{"compound": "tetragonal UGeS", "space_group": "P4/nmm, tetragonal", "method": "r2SCAN", "maximum integrated spin magnetization within an atomic sphere [μ_B]": 2.21, "experimental value": "ordered moment 1.26 μB (for U, 4 K, neutron powder diffraction)"}
{"compound": "monoclinic IrCa2Na2O6", "space_group": "C2/m, monoclinic", "method": "r2SCAN", "maximum integrated spin magnetization within an atomic sphere [μ_B]": 1.20}
{"compound": "Sc4Co3Ir", "space_group": "Pmmm", "method": "r2SCAN", "maximum integrated spin magnetization within an atomic sphere [μ_B]": 1.24}
{"compound": "rhombohedral SnSc2MnO6", "space_group": "R3, rhombohedral", "method": "r²SCAN+U", "maximum integrated spin magnetization within an atomic sphere [μ_B]": 4.18}
{"compound": "Ni2Si(P2O7)2", "space_group": "C2/c", "method": "r²SCAN+U", "maximum integrated spin magnetization within an atomic sphere [μ_B]": 1.73, "average spin splitting in the highest 1 eV of occupied states [eV]": 0.012, "avg. spin splitting (CBM to CBM + 1 eV) [eV]": 0.005, "energy by which the best altermagnetic configuration is favored over the best non-altermagnetic one [meV per magnetic atom]": 0.0}
{"compound": "monoclinic MnMgTlBr5", "space_group": "C2/c, monoclinic", "method": "r²SCAN+U+rVV10", "maximum integrated spin magnetization within an atomic sphere [μ_B]": 4.42}
{"compound": "monoclinic Rh3Ca2O8", "space_group": "C2/m, monoclinic", "method": "r2SCAN", "maximum integrated spin magnetization within an atomic sphere [μ_B]": 0.46}
{"compound": "monoclinic UAc2Na3Te6", "space_group": "C2/m, monoclinic", "method": "r²SCAN+rVV10", "maximum integrated spin magnetization within an atomic sphere [μ_B]": 2.81}
{"compound": "orthorhombic Cr2YC2", "space_group": "Fddd, orthorhombic", "method": "r2SCAN", "maximum integrated spin magnetization within an atomic sphere [μ_B]": 1.24, "energy by which the best altermagnetic configuration is favored over the best non-altermagnetic one [meV per magnetic atom]": -80}
{"compound": "monoclinic Cu2CoLa8", "space_group": "C2/m, monoclinic", "method": "r2SCAN", "maximum integrated spin magnetization within an atomic sphere [μ_B]": 1.60}
{"compound": "monoclinic Gd2B5", "space_group": "P2_1/c, monoclinic", "method": "r2SCAN", "maximum integrated spin magnetization within an atomic sphere [μ_B]": 7.03, "energy by which the best altermagnetic configuration is favored over the best non-altermagnetic one [meV per magnetic atom]": -14}
{"compound": "tetragonal Pd9NiCr2", "space_group": "P4/mmm, tetragonal", "method": "r2SCAN", "maximum integrated spin magnetization within an atomic sphere [μ_B]": 3.38}
{"compound": "hexagonal NiY6Te2", "space_group": "P-62m, hexagonal", "method": "r²SCAN+rVV10", "maximum integrated spin magnetization within an atomic sphere [μ_B]": 0.21}
{"compound": "rhombohedral SnMn3O8", "space_group": "R-3m, rhombohedral", "method": "r²SCAN+U", "maximum integrated spin magnetization within an atomic sphere [μ_B]": 2.69}
{"compound": "monoclinic Al3Ni6V", "space_group": "P2_1/m, monoclinic", "method": "r2SCAN", "maximum integrated spin magnetization within an atomic sphere [μ_B]": 0.93}
{"compound": "monoclinic CuAgKCl5", "space_group": "C2/c, monoclinic", "method": "r²SCAN+U+rVV10", "maximum integrated spin magnetization within an atomic sphere [μ_B]": 0.54, "energy by which the best altermagnetic configuration is favored over the best non-altermagnetic one [meV per magnetic atom]": -41}